Calculated properties

Au1 Cu3 (space group Pmm2); OFR2; volume: 13.0 Å^3/atom; vs experiment: Au1 Cu3 (Pm-3m): volume = 13.08 Å³/atom (diffraction)
F6 Ga1 In1 (space group R-3); SevenNet-l3i5 (machine-learned potential); volume: 14.2 Å^3/atom